{"formula": "TaInF6", "sg": "Fm-3m", "xc": "r2SCAN+SOC", "cell volume per atom [Å³/atom]": 25.7}
{"formula": "BeS", "sg": "P-3m1", "case": "-1% biaxial strain in the (0001) plane", "xc": "r2SCAN+D3(BJ)", "cell volume per atom [Å³/atom]": 15.3}
{"formula": "SnGe3O8", "sg": "Immm", "xc": "r2SCAN0", "cell volume per atom [Å³/atom]": 9.7}
{"formula": "BaAg2Sn2", "sg": "I4/mmm", "case": "-1.5% biaxial strain in the (100) plane", "lab value": "unstrained BaAg2Sn2 (I4/mmm): volume 26.26 Å³/atom (diffraction)", "xc": "optB88-vdW", "cell volume per atom [Å³/atom]": 28.0}
{"formula": "CaAu3Ga2", "sg": "Cmmm", "xc": "DFT-HSE06", "cell volume per atom [Å³/atom]": 19.6}
{"formula": "TiMo2S5Se", "sg": "P3m1", "xc": "GFN1-xTB (tight binding)", "remark": "doubtful: it relaxed to a cell whose proportions differ from the given one's by over 8%", "cell volume per atom [Å³/atom]": 17.9}
{"formula": "LaCuO3", "sg": "R-3c", "case": "-1% biaxial strain in the (10-10) plane", "lab value": "unstrained LaCuO3 (R-3c): volume 11.54 Å³/atom (diffraction)", "xc": "DFT-PBEsol", "cell volume per atom [Å³/atom]": 11.2}
{"formula": "Ti6TaMoGe4", "sg": "C2/m", "xc": "DFT-HSE06", "cell volume per atom [Å³/atom]": 15.6}
{"formula": "CaCl4", "sg": "P-1", "xc": "PET-MAD-S 1.6 (machine-learned potential)", "cell volume per atom [Å³/atom]": 26.4}
{"formula": "ZrNbMoN3", "sg": "P-3m1", "xc": "MS-PBEl", "cell volume per atom [Å³/atom]": 10.9}
{"formula": "Sr6S5", "sg": "C2/m", "xc": "DFT-PBEsol", "cell volume per atom [Å³/atom]": 29.0}
{"formula": "TaAsO5", "sg": "P4/nmm", "xc": "DFT-r2SCAN", "cell volume per atom [Å³/atom]": 12.8}
{"formula": "LaAuSn", "sg": "P63mc", "xc": "PET-MAD-S 1.6 (machine-learned potential)", "cell volume per atom [Å³/atom]": 26.6}
{"formula": "hexagonal NbB2", "xc": "mBEEF", "cell volume per atom [Å³/atom]": 9.1}
{"formula": "Rh5Pt", "sg": "P4/mmm", "xc": "PET-OMAD-S (machine-learned potential)", "cell volume per atom [Å³/atom]": 13.7}
{"formula": "HgAt2", "sg": "P4_2/nmc", "xc": "optB86b-vdW", "cell volume per atom [Å³/atom]": 43.3}
{"formula": "LiCu2BiS4", "sg": "I-42m", "xc": "r2SCAN+SOC", "cell volume per atom [Å³/atom]": 20.9}
{"formula": "Mg3Cu2Sn", "sg": "P4/mmm", "xc": "PET-OMAD-S (machine-learned potential)", "cell volume per atom [Å³/atom]": 17.8}
{"formula": "KNaTeBr6", "sg": "P312", "xc": "PET-OMAD-S (machine-learned potential)", "cell volume per atom [Å³/atom]": 35.9}
{"formula": "CdZnSn2O6", "sg": "R3", "xc": "r2SCAN+rVV10", "cell volume per atom [Å³/atom]": 12.0}
{"formula": "Be2Nb", "sg": "P6/mmm", "xc": "PET-MAD-S 1.6 (machine-learned potential)", "cell volume per atom [Å³/atom]": 11.5}
{"formula": "Ti6Ga2BC", "sg": "Fm-3m", "xc": "PET-MAD-S 1.6 (machine-learned potential)", "cell volume per atom [Å³/atom]": 14.7}
{"formula": "VPt3", "sg": "Pm-3m", "case": "-1.5% uniaxial strain along [001]", "lab value": "unstrained VPt3 (Pm-3m): volume 14.59 Å³/atom (diffraction)", "xc": "CHGNet 0.3.0 (machine-learned potential)", "cell volume per atom [Å³/atom]": 15.0}
{"formula": "CsRb2WO3F3", "sg": "R3", "xc": "mBEEF", "cell volume per atom [Å³/atom]": 20.3}
{"formula": "Rh10ZnCd", "sg": "I4/mmm", "xc": "DFT-PBEsol", "cell volume per atom [Å³/atom]": 13.9}
{"formula": "CH5NO2", "sg": "Pc", "xc": "PET-MAD-S 1.6+D3(BJ) (machine-learned potential)", "cell volume per atom [Å³/atom]": 8.5}
{"formula": "ordered Rb0.2Cs0.8F", "sg": "C2/m", "xc": "PET-MAD-S 1.6 (machine-learned potential)", "cell volume per atom [Å³/atom]": 26.2}
{"formula": "Cr3Si-type Ti3Hg", "lab value": "volume 17.44 Å³/atom (diffraction)", "xc": "HISS", "cell volume per atom [Å³/atom]": 17.1}
{"formula": "Ta5V", "sg": "Cmmm", "case": "+0.75% biaxial strain in the (010) plane", "xc": "DFT-r2SCAN", "cell volume per atom [Å³/atom]": 17.4}
{"formula": "Lu3S4", "sg": "C2/m", "xc": "HSE12s", "cell volume per atom [Å³/atom]": 22.8}
{"formula": "3R-MoTe2", "lab value": "MoTe2 (P63/mmc): volume 24.96 Å³/atom (diffraction)", "xc": "rVV10", "cell volume per atom [Å³/atom]": 26.6}
{"formula": "LaCo2Al2B", "sg": "P4/mmm", "xc": "DFT-HSE06", "cell volume per atom [Å³/atom]": 15.2}